First-principles data

Sc3Al2AgSe8 (space group R3m) by PBEsol => volume 23.3 Å³ per atom
Nb2C (niobium hemicarbide) (space group P-3m1) by SevenNet-l3i5 (machine-learned potential) => volume 14.3 Å³ per atom
Ga2Al4N5P (space group P3m1) by r2SCAN+rVV10 => volume 12.0 Å³ per atom
V2SSe2Te (space group P3m1) by rVV10 => volume 21.8 Å³ per atom
Mg3CdZr4Zn4 (space group I4mm) by PBEsol => volume 18.9 Å³ per atom
IrN2 (iridium dinitride) (space group P2_1/c), under uniaxial strain of +1.2% in the [010] direction by SevenNet-l3i5 (machine-learned potential) => volume 9.4 Å³ per atom
HfZr3Au8 (space group Immm) by r2SCAN => volume 18.6 Å³ per atom
RaMg2TeS2 (space group Immm) by PBEsol => volume 26.4 Å³ per atom
rock-salt titanium(IV) carbide (space group Fm-3m), under uniaxial strain of +1% in the [110] direction by MEAM (force field) => volume 10.8 Å³ per atom [experiment: unstrained TiC (Fm-3m): volume 10.13 Å³/atom (diffraction)]
Mg4Au4Cd3Ga (space group P-43m) by MACE-MPA-0 (machine-learned potential) => volume 22.6 Å³ per atom
Mg3Zn2O5 (space group I4/mmm) by PET-OMat-S (machine-learned potential) => volume 9.9 Å³ per atom
YScAl2N4 (space group C2/m), -1.2% isotropic strain within the (010) plane by MACE-MPA-0+D3(BJ) (machine-learned potential) => volume 10.3 Å³ per atom
Mg3CdO4 (space group Imm2) by MACE-MPA-0 (machine-learned potential) => volume 12.5 Å³ per atom
AlB2-type tantalum diboride (space group P6/mmm), under uniaxial strain of -2% in the [11-20] direction by rMS-RPBEl => volume 9.1 Å³ per atom [experiment: unstrained TaB2 (P6/mmm): volume 8.93 Å³/atom (diffraction)]
Pt2AgAu5 (space group I4/mmm), under uniaxial strain of -1% in the [110] direction by PBEsol => volume 16.4 Å³ per atom
BeSiSb2 (space group I-42d) by r2SCAN => volume 24.7 Å³ per atom
Ba3SrN4Cl2 (space group P1) by PBEsol => volume 21.7 Å³ per atom
In3AlSb2As2 (space group C2) by LDA => volume 29.0 Å³ per atom
ZrAu2Zn (space group P4/mmm) by PBEsol => volume 17.1 Å³ per atom
VNi2Pd (space group P4/mmm) by PBEsol => volume 12.0 Å³ per atom
Rh5Sb3 (space group Cmmm) by PET-OMat-S (machine-learned potential) => volume 16.7 Å³ per atom
TaNbO2I4 (space group Cm) by rVV10 => volume 27.5 Å³ per atom
Ta3Ru (space group P4/mmm) by AM05 => volume 16.5 Å³ per atom
MgLaPd2 (space group R-3m) by r2SCAN+SOC => volume 21.8 Å³ per atom
Li4CuNI2 (space group Immm) by PBEsol+U => volume 19.5 Å³ per atom
Ba2InPO6 (space group Fm-3m), +2.25% isotropic strain within the (001) plane by LDA => volume 12.4 Å³ per atom
Sn2Si3 (space group C2/m) by HSE06 => volume 25.2 Å³ per atom
Co2HfSi2 (space group I4/mmm), +3% isotropic strain within the (100) plane by r2SCAN+SOC => volume 13.5 Å³ per atom
Sn3S4Se2 (space group P3m1) by r2SCAN+rVV10 => volume 24.2 Å³ per atom
Rb2HfCl2I4 (space group C2/m) by r2SCAN => volume 38.6 Å³ per atom
Ba2ZnWO6 (barium zinc tungstate) (space group Fm-3m) by r2SCAN => volume 13.5 Å³ per atom [experiment: volume 13.37 Å³/atom (diffraction)]
γ-TiAl (space group P4/mmm) by HSE12+SOC => volume 16.0 Å³ per atom